First-principles data

CoMn2Ge (P4/mmm) | r2SCAN meta-GGA | net moment 2.23 μB/atom; vs experimental value: CoMn2Ge (F-43m): saturation moment per atom = 0.7475 μB (polycrystal, 5 K, SQUID)